Calculated properties

- AsCaPt₂ (Pnma): r2SCAN+rVV10 formation energy per atom -0.85 eV atom⁻¹
- CaNiAs2 (Cmcm), (111) surface, no spin: r2SCAN surface energy γ 0.70 J m⁻²
- La5Th3Ti4N14 (P4mm): r2SCAN formation energy per atom -1.78 eV atom⁻¹
- Cd4Ge3SiP8 (P-4): r2SCAN D_calc 4.42 g/cm^3, energy relative to competing phases 0 meV per atom, E_coh per atom 3.18 eV atom⁻¹
- Cu₂GeSSe₂ (Imm2), (101) surface plane: r2SCAN surface energy γ 0.30 J m⁻²
- Rh₂ScTe₂Y (I4̄2d): PBEsol's harmonic phonons zero-point correction to Eg excluding lattice expansion -18 meV, band gap renormalization at 300 K (fixed lattice) -35 meV
- Ba₇Nb₂O₁₂ (P2/c), (100) surface plane: r2SCAN surface energy γ 0.60 J m⁻²
- AlGaO₆Sc₂ (R3m): HSE06+D3 magnetic moment 0.00 Bohr magnetons per atom
- B₄Co₅Ni₃ (Amm2): r2SCAN magnetic moment 0.00 Bohr magnetons per atom
- AcGe₂Ru₂ (I4/mmm): r2SCAN formation energy per atom -0.70 eV atom⁻¹
- TeO₂ (tellurium dioxide) (P2₁2₁2₁): r2SCAN+rVV10 average volume per atom 15.6 Å³/atom; vs observed: TeO2 (P41212): volume 14.66 Å³/atom (diffraction)
- AlPt₅Zr (Cmmm), (010) surface plane: r2SCAN surface energy γ 1.97 J m⁻²
- CeSiO₄ (cerium(IV) silicate) (I4₁/amd): r2SCAN D_calc 5.06 g/cm^3, energy relative to competing phases 22 meV per atom, E_coh per atom 6.68 eV atom⁻¹
- Co₂₇HfMn₂₆ (Pm3̄m): r2SCAN formation energy per atom -0.13 eV atom⁻¹
- Hf₆MgN₃S₆ (P3̄1m): r2SCAN D_calc 8.22 g/cm^3, energy relative to competing phases 61 meV per atom, E_coh per atom 6.28 eV atom⁻¹, N(EF) 0.17 per eV per atom
- GeS₄Sc₂ (Ima2): r2SCAN average volume per atom 21.4 Å³/atom
- CaNdNiO₆Ta (P2₁), (001) surface plane: band alignment (HSE06, as a correction to r2SCAN+U) (remark: from the mean of two faces 1.2 eV apart; about 1.3 eV more on a face of like energy; 4f levels left out) Ev(GaAs) − Ev at the HSE06 level 0.81 eV
- sulvanite copper niobium sulfide (P4̄3m), (100) surface plane: r2SCAN surface energy γ 0.49 J m⁻²
- ZnAu2SnS4 (I-4), (211) surface: r2SCAN+rVV10 (remark: perhaps lowered by a distortion) surface energy γ 0.36 J m⁻²
- Y2S3 (Fddd), (010) surface: the study of adsorption in HSE06+D4 (starting from r2SCAN's structures) HSE06+D4 adsorption energy of sulfur -0.21 eV
- Ag2MgTe2 (P-3m1): G0W0 with spin-orbit coupling calculated VBM–CBM gap 1.37 eV
- Ba₂O₁₀Ru₃ (C2/m), neutral oxygen vacancy defect (v_O): r2SCAN vacancy-induced Δμ_tot 0.25 μB
- Al₅CuS₈ (P4̄), treated as non-magnetic: r2SCAN+rVV10 formation energy per atom -1.16 eV atom⁻¹
- CaO₄Sb₂ (P4₂/mbc): a learned potential, on slabs that it relaxed and DFT didn't average surface energy of the equilibrium crystal shape from slabs relaxed with a machine-learned potential rather than DFT 0.51 J m⁻², surface area share of the dominant form in the equilibrium morphology (slabs relaxed by ML potential, not DFT) 56 %, flatness of the Wulff polyhedron based on surface slabs relaxed only with a machine-learned force field 1, elongation of the equilibrium crystal shape from slabs relaxed with a machine-learned potential rather than DFT 1.45, sphericity of the equilibrium crystal shape from slabs relaxed with a machine-learning potential rather than DFT 0.89